{"compound": "löllingite-type ruthenium diarsenide", "method": "r²SCAN", "a [Å]": 5.436, "lattice constant b [Å]": 6.202, "lattice parameter c [Å]": 3.001, "mass density [g/cm^3]": 8.236, "mean nearest-neighbour (NN) spacing [Å]": 2.456, "shortest As nearest-neighbour distance [Å]": 2.456, "experiment": "a = 5.428, b = 6.183, c = 2.969 Å (diffraction, on the paper's own axes), density = 8.25 g/cm³ (anduoite (marcasite type))"}
{"compound": "AuCd-type MoPt", "method": "r²SCAN", "a [Å]": 4.476, "lattice constant b [Å]": 2.730, "lattice parameter c [Å]": 4.951, "mass density [g/cm^3]": 15.97, "mean nearest-neighbour (NN) spacing [Å]": 2.730, "experiment": "a = 4.475, b = 2.729, c = 4.914 Å (on the paper's own axes); MoPt (phase not stated): density = 15.7 g/cm³ (approximate)"}
{"compound": "orthorhombic ordered In0.25Ga0.75N", "space_group": "Pmm2", "method": "r²SCAN", "a [Å]": 3.261, "lattice constant b [Å]": 6.561, "lattice parameter c [Å]": 4.632, "mass density [g/cm^3]": 6.367, "mean nearest-neighbour (NN) spacing [Å]": 1.975, "shortest Ga nearest-neighbour distance [Å]": 1.944}
{"compound": "orthorhombic WAl2", "space_group": "Cmcm", "system": "at 6 GPa", "method": "r²SCAN", "a [Å]": 3.678, "lattice constant b [Å]": 13.02, "lattice parameter c [Å]": 3.635, "mass density [g/cm^3]": 9.070, "mean nearest-neighbour (NN) spacing [Å]": 2.595, "shortest W nearest-neighbour distance [Å]": 2.605}
{"compound": "orthorhombic lithium ozonide", "space_group": "Imm2", "method": "r²SCAN", "a [Å]": 2.730, "lattice constant b [Å]": 4.975, "lattice parameter c [Å]": 5.487, "mass density [g/cm^3]": 2.448, "mean nearest-neighbour (NN) spacing [Å]": 1.531, "average nearest-neighbor distance around Li (CN = 6) [Å]": 2.147, "experiment": "a = 3.053, b = 4.931, c = 5.197 Å (diffraction, on the paper's own axes)"}
{"compound": "rock salt cadmium selenide", "method": "r²SCAN", "a [Å]": 5.686, "mass density [g/cm^3]": 6.916, "mean nearest-neighbour (NN) spacing [Å]": 2.843, "average nearest-neighbor distance around Cd (CN = 6) [Å]": 2.843, "experiment": "CdSe (hexagonal, P63mc): density = 5.67 g/cm³"}
{"compound": "monoclinic Y6C2NO3", "space_group": "C2/m", "system": "at 4 GPa", "method": "r²SCAN", "a [Å]": 5.988, "lattice constant b [Å]": 10.38, "lattice parameter c [Å]": 5.958, "mass density [g/cm^3]": 5.898, "mean nearest-neighbour (NN) spacing [Å]": 2.426, "shortest O nearest-neighbour distance [Å]": 2.462}
{"compound": "monoclinic ordered Ge1.5Si1.5C", "space_group": "Cm", "method": "r²SCAN", "a [Å]": 11.60, "lattice constant b [Å]": 3.505, "lattice parameter c [Å]": 6.182, "mass density [g/cm^3]": 4.371, "mean nearest-neighbour (NN) spacing [Å]": 2.043, "lattice parameter β (conventional cell) [°]": 99.37}
{"compound": "rhombohedral Ga4BP5", "space_group": "R3m", "method": "r²SCAN", "a [Å]": 3.737, "lattice parameter c [Å]": 46.00, "mass density [g/cm^3]": 3.980, "mean nearest-neighbour (NN) spacing [Å]": 2.238}
{"compound": "tetragonal ordered Sn0.5Ge0.25Si0.25", "space_group": "P-4m2", "method": "r²SCAN", "a [Å]": 4.296, "lattice parameter c [Å]": 6.052, "mass density [g/cm^3]": 5.026, "mean nearest-neighbour (NN) spacing [Å]": 2.620, "shortest Ge nearest-neighbour distance [Å]": 2.643, "longest Ge–neighbour distance in the first coordination sphere [Å]": 2.643}
{"compound": "triclinic ordered CaAs0.25P2.75", "space_group": "P1", "system": "biaxial ε_∥ = -1%, (100) plane", "method": "r²SCAN", "a [Å]": 5.881, "lattice constant b [Å]": 7.732, "lattice parameter c [Å]": 8.262, "mass density [g/cm^3]": 2.703, "mean nearest-neighbour (NN) spacing [Å]": 2.383, "shortest Ca nearest-neighbour distance [Å]": 2.918}
{"compound": "rhombohedral Ga6AlSb7", "space_group": "R3m", "method": "r²SCAN", "a [Å]": 4.342, "lattice parameter c [Å]": 74.42, "mass density [g/cm^3]": 5.321, "mean nearest-neighbour (NN) spacing [Å]": 2.656}
{"compound": "monoclinic YZnIn2", "space_group": "C2/m", "method": "r²SCAN", "a [Å]": 6.302, "lattice constant b [Å]": 6.325, "lattice parameter c [Å]": 4.490, "mass density [g/cm^3]": 7.123, "mean nearest-neighbour (NN) spacing [Å]": 3.151, "average nearest-neighbor distance around Zn (CN = 12) [Å]": 3.163}
{"compound": "cubic lithium bismuthide", "method": "PBEsol", "a [Å]": 6.645, "mass density [g/cm^3]": 5.202, "mean nearest-neighbour (NN) spacing [Å]": 2.877, "average nearest-neighbor distance around Bi (CN = 8) [Å]": 2.877, "experiment": "a = 6.722 Å (Fe3Si type), density = 5.03 g/cm³ (X-ray density)"}
{"compound": "tetragonal BaMg2As2", "space_group": "I4/mmm", "method": "r²SCAN", "a [Å]": 4.329, "lattice parameter c [Å]": 13.79, "mass density [g/cm^3]": 4.317, "mean nearest-neighbour (NN) spacing [Å]": 2.851, "shortest Mg nearest-neighbor distance [Å]": 2.665}
{"compound": "monoclinic ordered Al2Se1.5S1.5", "space_group": "Cm", "system": "under uniaxial strain of -0.5% in the [001] direction", "method": "r2SCAN+D3(BJ)", "a [Å]": 19.28, "lattice constant b [Å]": 3.662, "lattice parameter c [Å]": 6.274, "mass density [g/cm^3]": 3.473, "mean nearest-neighbour (NN) spacing [Å]": 2.317, "shortest S nearest-neighbour distance [Å]": 2.201}